Computed values

With r2SCAN+D3(BJ)-ATM, we obtain for K2NaAgO2 in P-4m2 (remark: doubtful) a static dielectric constant of 16.4. Calculations on rhombohedral AgBiSTe in R3m with PET-OMat-S (machine-learned potential) yield a volume of 26.1 Å³ per atom. With PET-OMat-S (machine-learned potential), we obtain for rhombohedral MgTi2C in R3m (remark: without LO-TO splitting) a highest zone-center phonon of 643 cm⁻¹. With PET-OMat-S (machine-learned potential), we obtain for tetragonal PdNiGe in P4/nmm (+1% axial strain in the [110] direction) (remark: without LO-TO splitting) a highest zone-center phonon of 285 cm⁻¹. With HISS, we obtain for monoclinic Ba3CaZn4Ge4 in C2/m a calculated band gap of 0.00 eV. With rVV10, we obtain for ZrS3 in P21/m (-2% uniaxial strain along [100]) an energy relative to the unstrained cell of 2.968 meV/atom and a uniaxial stress, positive in tension of -2.207 GPa. Calculations on triclinic rubidium hydroselenide in P-1 with GGA-PBEsol yield a mean electronic relative permittivity of 3.203 and a long-wavelength refractive index (mean over directions) of 1.790. With HISS, we obtain for quaternary Heusler MnCoNiSn a magnetic moment of 1.54 μB per atom. As measured, it has a saturation moment per atom of 1.2 μB (5 K, magnetisation isotherm to 50 kOe). With GGA-PBEsol, we obtain for Na3TeO3F3 in R3 a volume of 13.6 Å³ per atom. Calculations on orthorhombic TiNbN2 in Pmma with r²SCAN yield a density of 6.943 g/cm³, a mean distance to the nearest neighbour of 2.159 Å, a lattice constant a of 5.344 Å, a lattice constant b of 2.955 Å, a lattice constant c of 5.112 Å and a mean distance from the Ti site to its 6 nearest neighbours of 2.166 Å. With HSE, we obtain for L12 PdCu3 in Pm-3m (at 4.5 GPa) a density of states within about 0.2 eV of the Fermi level of 0.281 states/eV per atom and a mean Fermi velocity of 9.169 10⁵ m/s. Calculations on tetragonal FrCdI2Cl in P4/mmm with LDA+SOC yield a transverse speed of sound in a polycrystal of 1.534 km/s and an elastic Debye temperature of 156.0 K. Calculations on K2AsBr5 in C2 with r²SCAN yield a density of 2.783 g/cm³, a mean distance to the nearest neighbour of 2.747 Å, a lattice constant a of 13.85 Å, a lattice constant b of 6.183 Å, a lattice constant c of 9.090 Å and a β of the conventional cell of 122.1 °. Calculations on monoclinic VWSb4 in Cm with GGA-PBEsol (remark: without LO-TO splitting) yield a highest zone-center phonon of 273 cm⁻¹. Calculations on Ba2PdAuP2 in P-6m2 (at 2 GPa) with HSE yield a volume of 24.3 Å³ per atom. Calculations on Sn2PbSi5 in P-42m with DFT-LDA yield a lowest optical phonon at the zone centre (negative if imaginary) of 59.05 cm⁻¹.